| Formula | Symmetry | System | Method | Remark | Result | measured |
|---|---|---|---|---|---|---|
| PtCu₅ | #12 | [001] axis strained uniaxially by +0.5% | r²SCAN | - | longest Pt–X distance (X = first-shell neighbor) 2.696 angstrom; mean ε_trans -0.205 % | - |
| Mg₆SnP | #38 | - | PBEsol | - | cell length a 5.001 angstrom; unit cell dimension b 5.915 angstrom; lattice parameter c 11.69 angstrom; ρ 2.838 g/cm3; avg. NN distance rNN 2.821 angstrom | - |
| Mn₂NiCu | #160 | +1.2% shear deformation between [0001] and [112̄0] | MACE-MPA-0 (machine-learned potential) | - | total energy per atom referenced to zero strain 0.300 meV per atom; stress in shear 0.707 GPa | - |
| ZrHf3Si4 | Cmc21 | Cmc21 order with 50% unlike pairs | LDA | doubtful: it includes the strain energy of another functional's geometry | E_f -0.93 eV per atom | - |
| CrMoN₂ | #8 | +2.4% (100) biaxial strain | LDA | doubtful: the cells may differ in a second way, such as a distortion that only some of them made, so their differences needn't come from the stated change | average DOS within approximately ±0.4 eV of the Fermi level 0.559 states/eV per atom | - |
| BaCaZr2O6 | P4/mmm | - | PBEsol | - | CBM effective mass 0.49 mₑ | - |
| corundum V2O3 | R-3c | -2.4% uniaxial strain along [0001] | MACE-MPA-0 (machine-learned potential) | doubtful: it relaxed to a cell whose proportions differ from the given one's by over 8% | total energy per atom referenced to zero strain 2.736 meV per atom; σ (uniaxial, tension positive) -3.272 GPa | - |
| zinc-blende BP | F-43m | - | GW (G₀W₀@PBE) | - | theoretical minimum direct band gap 4.321 eV | BP (F-43m): smallest direct gap = 4.25 eV (film, photo- and electroreflectance) |
| La₂FeScO₆ | #123 | 20 GPa | r²SCAN | - | net magnetic moment μ 0.24 Bohr magnetons per atom | - |
| NiAs-type NiBi | - | - | PBEsol | without LO-TO splitting | top zone-centre optical mode 222 cm-1 | - |
| ordered AuIn₁.₅Al₀.₅ | #65 | - | PET-OMat-S (machine-learned potential) | - | mean atomic volume 23.1 Å3/atom | - |
| cubic BaZrO3 | Pm-3m | started as R3m | WC | doubtful: it includes the strain energy of another functional's geometry | E − E(Pm3̄m) 2.58 meV per atom | - |
| Co₄InGe | #187 | - | PBE | - | average DOS within approximately ±0.2 eV of the Fermi level 1.746 states/eV per atom; spin polarization near EF -64.64 %; maximum spin magnetic moment on a single atom 1.325 μB | - |
| Al₃Ga₂N₃As₂ | #8 | - | PBEsol | - | mean atomic volume 14.6 Å3/atom | - |
| C15 NaPt₂ | - | 2.5 GPa | PBE | without LO-TO splitting | top zone-centre optical mode 246 cm-1 | - |
| La₃YAl₄O₁₂ | #229 | - | HSE06@PBE | - | theoretical minimum direct band gap 5.168 eV | - |
| Y₂CdSe₄ | #227 | - | LDA | - | CBM effective mass 0.13 mₑ | - |
| KHg₃NiF₉ | #188 | - | PBE+U | - | cell length a 6.922 angstrom; lattice parameter c 13.04 angstrom | - |
| HfPt2NiSi4 | Pm | - | PBEsol | - | E_f -0.58 eV per atom | - |
| CdPbO2 | P4mm | - | rVV10 | - | E_f -1.02 eV per atom | - |
| ordered Ni₂Ge₀.₅Si₀.₅ | #12 | 6 GPa | r²SCAN | - | average DOS within approximately ±0.2 eV of the Fermi level 0.342 states/eV per atom | - |
| LuSc₂F₉ | #65 | - | PET-MAD-S 1.6 (machine-learned potential) | - | E_f -4.30 eV per atom | - |
| fluorite-type CoSi2 | Fm-3m | -3% uniaxial strain along [110] | LDA | - | ρ 5.255 g/cm3; avg. NN distance rNN 2.271 angstrom; minimum first-shell distance around Co 2.271 angstrom; longest Co–X distance (X = first-shell neighbor) 2.286 angstrom; mean ε_trans 1.122 % | unstrained CoSi2 (cubic, Fm-3m): density = 4.95 g/cm³ |
| ordered MoSe₀.₅S₁.₅ | - | 2D form, biaxially strained in plane by +1.6% | PBEsol | - | ionization energy 5.73 eV | - |